* YPt2Cu intermetallic (I4/mmm): HSE06 (remark: doubtful: it includes the strain energy of another functional's geometry) enthalpy of formation -0.91 eV per atom
* In3Ga2As4Sb (R3m): PBEsol enthalpy of formation -0.16 eV per atom
* strontium gold oxide (SrAuO2) (C2/m): PBEsol enthalpy of formation -1.58 eV per atom
* lanthanum scandate (LaScO3) (P-6m2): r2SCAN enthalpy of formation -3.44 eV per atom
* Ru2CuAl (P4/mmm): r2SCAN enthalpy of formation -0.16 eV per atom
* Sr3YAl8 (P3m1): PET-OMat-S (machine-learned potential) enthalpy of formation -0.31 eV per atom
* ordered Rb0.5K0.5F (R-3m): PBEsol enthalpy of formation -2.69 eV per atom
* LuGeTe3 (P-31m): rev-vdW-DF2 enthalpy of formation -0.70 eV per atom
* CuAu-ordered copper indium sulfide: LDA enthalpy of formation -0.59 eV per atom; vs experiment: CuInS2 (I-42d): formation enthalpy = -222 kJ/mol (give or take 0.034, from 902 to 1,110 K, by Knudsen-cell mass spectrometry)
* BaRu (P63/mmc): r2SCAN enthalpy of formation 0.37 eV per atom
* AcNaSbH (P-6m2): rVV10 enthalpy of formation -0.67 eV per atom
* Mg3Hf2Ru intermetallic (P4/mmm): r2SCAN enthalpy of formation -0.16 eV per atom
* In3P2As (Pmn21): PET-OMAD-S (machine-learned potential) enthalpy of formation -0.20 eV per atom
* SrIn5 intermetallic (P6/mmm): AM05 (remark: doubtful: it includes the strain energy of another functional's geometry) enthalpy of formation -0.24 eV per atom
* gadolinium scandium nitride (Gd3ScN) (Pm-3m): MACE-MPA-0 (machine-learned potential) enthalpy of formation -0.57 eV per atom
* ordered Al0.5In0.5P0.5As0.25Sb0.25 (P1): HSE06 enthalpy of formation -0.43 eV per atom
* molybdenum aluminum antimonide (MoAlSb) (I4mm): r2SCAN+D3(BJ)+SOC enthalpy of formation -0.18 eV per atom
* Ti2Ge2O7 (C2/m): LDA (remark: doubtful: it includes the strain energy of another functional's geometry) enthalpy of formation -2.46 eV per atom
* Ge4SnSi2C (Pm): HSE06 enthalpy of formation 0.44 eV per atom
* lanthanum palladium phosphide (LaPdP) (F-43m): AM05 enthalpy of formation -0.98 eV per atom
* tantalum zirconium nitride (Ta2ZrN3) (Ima2): PET-OMat-S (machine-learned potential) enthalpy of formation -1.34 eV per atom
* VZr3C2N2 (P-6m2): LDA enthalpy of formation -1.34 eV per atom
* Ga2MgGeN4 (I-42m): PET-MAD-S 1.6 (machine-learned potential) enthalpy of formation -0.70 eV per atom
* Ti3Mn2Pd intermetallic (P4/mmm): PBEsol enthalpy of formation -0.45 eV per atom
* β-NbNO: PBEsol enthalpy of formation -1.92 eV per atom
* ordered Mg0.5Zn0.5BeSe2 (I-4): r2SCAN enthalpy of formation -1.02 eV per atom
* barium magnesium silicide (BaMgSi) (Pnma): LDA enthalpy of formation -0.40 eV per atom
* CuAl3 intermetallic (Pm-3n): SevenNet-0 (machine-learned potential) enthalpy of formation 0.03 eV per atom
* Mn5Os intermetallic (Cmmm): LDA (remark: doubtful: it includes the strain energy of another functional's geometry) enthalpy of formation 0.05 eV per atom
* Co2Ni3Ag (P4/mmm): r2SCAN enthalpy of formation 0.12 eV per atom
* VNbCSn (P-6m2): r2SCAN enthalpy of formation -0.45 eV per atom
* In2Zn2NiPdZr2 (P-4m2): r2SCAN+rVV10 enthalpy of formation -0.44 eV per atom